Computed values

We ran SCAN on TiFe2Pd (P4mm, No. 99) (remark: doubtful) and found that its net moment is 1.16 μB per atom.

We ran LDA on Pb2FeCoO6 (Fm-3m) (at 8 GPa) and found that its net moment is 0.40 μB per atom.

We ran GGA-PBE on La3V3Tl2C2 (P-4m2, No. 115) and found that its net moment is 0.57 μB per atom.

When ilmenite-type MnNiO3 (R-3, No. 148) (+4.5% uniaxial strain along [1-100]) is calculated with r²SCAN (remark: not the ground state), the net moment is 1.00 μB per atom. When unstrained MnNiO3 (ilmenite, R-3) is measured, the saturation moment per atom is 0.14 μB (approximate, per formula unit).

We ran GGA-PBEsol on a nanosheet of VSe2 (vanadium(IV) selenide) and found that its net moment is 0.13 μB per atom.

We ran GGA-PBEsol on normal spinel nickel aluminum oxide (+0.75% uniaxial strain along [110]) and found that its net moment is 0.29 μB per atom.

When NiFe (P4mm, No. 99) (-1.5% biaxial strain in the (001) plane, other dimensions held) is calculated with GGA-PBE, the net moment is 1.56 μB per atom. Experimentally, unstrained Fe0.5Ni0.5 (alloy, Fm-3m) has a saturation moment per atom of 1.69 μB (experimental value quoted from Swartzendruber et al.).

When CsKFe4As4 (Cmmm, No. 65) (-0.75% uniaxial strain along [100]) is calculated with GGA-PBE, the net moment is 0.32 μB per atom.

When MnGaSe2Br (P2/m, No. 10) is calculated with r²SCAN (remark: not the ground state), the net moment is 1.00 μB per atom.

When C14 ScFe2 (P63/mmc) (spins ferromagnetic) is calculated with WC, the net moment is 0.75 μB per atom. Experimentally, ScFe2 (P63/mmc) has a net moment of 0.967 μB/atom (at 4.2 K, by magnetometry).

When GdScF6 (P-3m1, No. 164) is calculated with GGA-PBE, the net moment is 0.88 μB per atom.

We ran PBEsol+U on cubic double perovskite strontium nickel molybdate (at 4.5 GPa) and found that its net moment is 0.20 μB per atom.

We ran r²SCAN+rVV10 on MoReTe4 (P-6m2, No. 187) and found that its net moment is 0.16 μB per atom.

We ran GGA-PBE on LiMnSeTe (Cm, No. 8) (+1.5% uniaxial strain along [100]) and found that its net moment is 0.00 μB per atom.

When Cd2Mn3O8 (C2/m, No. 12) is calculated with PBE+U, the net moment is 0.69 μB per atom.

When Li4Nb3V5O16 (Cm) is calculated with PBE+U, the net moment is 0.09 μB per atom.